DFT results

crystal; symmetry; case; method; remark; result; expt.
Co₂Pt₂Cu₃; No. 160; -; PET-OMat-S (machine-learned potential); -; "elastic constant C44 56.54 GPa; Poisson's ratio (Hill average) 0.320"; -
MoCu₃Te₄; No. 215; neutral native Cu interstitial, 32 atoms per supercell, pure elements as reference; r²SCAN+SOC; doubtful: it includes the strain energy of another functional's geometry; defect formation energy 0.8 eV; -
Sn₄PtS₁₀; No. 164; neutral S vacancy defect (site 4 of 5), 45-atom host supercell; r²SCAN+D3(BJ); -; "calculated widest gap near the Fermi level 1.040 eV; calculated gap between filled and empty levels 1.040 eV"; -
Ga₂SeTe₂; No. 9; (0 1 0) surface plane, slab thickness = 14.0 Å; r2SCAN; -; calculated band gap 1.1 eV; bulk Ga2SeTe2 (defect zincblende, vacancies without long-range order, F-43m): band gap 1.27 eV (optical transmission and reflectance)
aluminate sodalite Cd₄Al₆O₁₂Te; -; neutral native Cd interstitial, 46 atoms per supercell, pure elements as reference; r2SCAN; -; defect formation energy 2.3 eV; -
BeCd2SeTe2; Imm2; -; HSEsol; -; calculated band gap 1.6 eV; -
Zr₄Au₄AlGa₃; No. 215; -; PBEsol; -; "longitudinal speed of sound in a polycrystal 4.599 km/s; transverse speed of sound in a polycrystal 2.376 km/s; elastic Debye temperature 290.9 K"; -
Zr3IrN; Cmcm; neutral Zr vacancy (15-fold site), 30-atom cell, from the pure elements; PET-MAD-S 1.6 (machine-learned potential); -; defect formation energy 3.7 eV; -
Cd4Zn4S3Se5; P3m1; -; B3LYP; -; "calculated widest gap near the Fermi level 2.028 eV; calculated gap between filled and empty levels 2.028 eV"; -
Nb₂Te₃; No. 12; (1 0 0) surface plane, slab thickness = 6.2 Å; PBEsol; -; surface energy 0.2 J/m²; -
Co4Pt3Ni; Immm; (010) surface, 7.5 Å film; HSE06; doubtful: the cells may be in different spin or electronic states, so their differences needn't come from the stated change; "density of states within about 0.2 eV of the Fermi level 0.234 states/eV per atom; spin polarisation near the Fermi level -5.54 %; largest spin moment on one atom 2.434 μB"; -
Hf₆C₃N₂O; No. 2; -; HSE06; -; density of states within about 0.4 eV of the Fermi level 0.190 states/eV per atom; -
GeSSe; -; substitutional As on the Se site in a sheet, 5.56% As substitution; r2SCAN; doubtful; work function 3.9 eV; -
ScPtAl; No. 62; (0 0 1) surface plane, slab thickness = 3.8 Å; r²SCAN+SOC; -; density of states within about 0.2 eV of the Fermi level 0.615 states/eV per atom; -
W2Mo2Se3Te5; P3m1; neutral W-on-Mo antisite (site 1 of 2), 36-atom cell, from the pure elements; r²SCAN+rVV10; -; defect formation energy 0.5 eV; -
Mg₄PdPtCu₆; No. 166; -; vdW-DF2; -; calculated band gap 0.0 eV; -
W₃SnS₇Se; No. 156; neutral S vacancy defect (site 3 of 7), 36 atoms per supercell, pure elements as reference; HSE06; doubtful: it includes the strain energy of another functional's geometry; defect formation energy -1.3 eV; -
ScNiAl₂; No. 63; (0 0 1) surface plane, slab thickness = 13.3 Å; SevenNet-0 (machine-learned potential); -; surface energy 1.5 J/m²; -
B11 TiAu; P4/nmm; Cu substituting for Au, 1 in 16; PBEsol; -; density of states within about 0.4 eV of the Fermi level 0.592 states/eV per atom; -
Rb₂Hg₂SnI₄; No. 139; (1 0 1) surface plane, slab thickness = 18.8 Å; HSE06; -; "mean distance to the nearest neighbour 3.256 Å; distance between the film's outermost nuclei 16.59 Å; shortest distance between two atoms 3.005 Å"; -
MgLa₂N₂; No. 139; -; PET-OMat-S (machine-learned potential); without LO-TO splitting; top optical phonon 339 cm⁻¹; -
ZrFe6P4; P-6m2; neutral P-on-Fe antisite (11-fold site), 33-atom cell, from the pure elements; HSE06; doubtful: it includes the strain energy of another functional's geometry; defect formation energy 1.3 eV; -
CaLa3In12; P4/mmm; neutral In vacancy (site 1 of 5), 32-atom cell; SOGGA; -; density of states within about 0.4 eV of the Fermi level 0.514 states/eV per atom; -
calcium aluminum silicon nitride; No. 4; (1 0 0) surface plane, slab thickness = 14.7 Å; N12-SX; -; electron affinity 1.1 eV; -